With HSE06, we obtain for a (100) slab of Ca$_2$Cu$_3$O$_5$ (#65) (7.7 Å slab) a theoretical bandgap energy of 0.00 eV.

With PBEsol, we obtain for the (100) surface of AgIn2Sn2 (I4mm) (13.0 Å film) a theoretical bandgap energy of 0.00 eV.

Calculations on the (110) surface of Pd2Au3CuSn6 (C2/m) (8.2 Å film) with PBEsol yield a theoretical bandgap energy of 0.00 eV.

With PBEsol, we obtain for the (001) surface of Sc6FeZn5 (Immm) (13.7 Å film) a theoretical bandgap energy of 0.00 eV.

Calculations on a (101) slab of IrCoGe$_4$ (#123) (6.6 Å slab) with HSE06 yield a theoretical bandgap energy of 0.00 eV.

With PBEsol, we obtain for the (100) surface of TiMoCu (P4/nmm) (7.8 Å film) a theoretical bandgap energy of 0.00 eV.

Calculations on a (100) slab of Mo$_4$Cr$_3$ (#139) (6.0 Å slab) with LDA yield a theoretical bandgap energy of 0.00 eV.

With HISS, we obtain for a slab model of the (100) surface of BaAgCuSb$_2$ (about 7 Å thick, orientation given in the ordered crystal's axes, with gold in place of the outermost copper) a theoretical bandgap energy of 0.00 eV.

As measured, bulk CsNiI3 (P63/mmc) has an optical gap of 1.47 eV (powder, diffuse reflectance). With PBEsol, we obtain for a (10$\bar{1}$0) slab of CsNiI$_3$ (#194) (6.8 Å slab) (remark: not the ground state) a theoretical bandgap energy of 0.29 eV.

Calculations on the (010) surface of SrH2PbO2Br2 (Cm) (10.1 Å film) with sX-LDA yield a theoretical bandgap energy of 3.87 eV.

With r2SCAN+D3(BJ)-ATM, we obtain for KCNSe (#14) a theoretical bandgap energy of 4.33 eV.

Calculations on PtSe$_4$ (#14) with LDA yield a theoretical bandgap energy of 0.00 eV.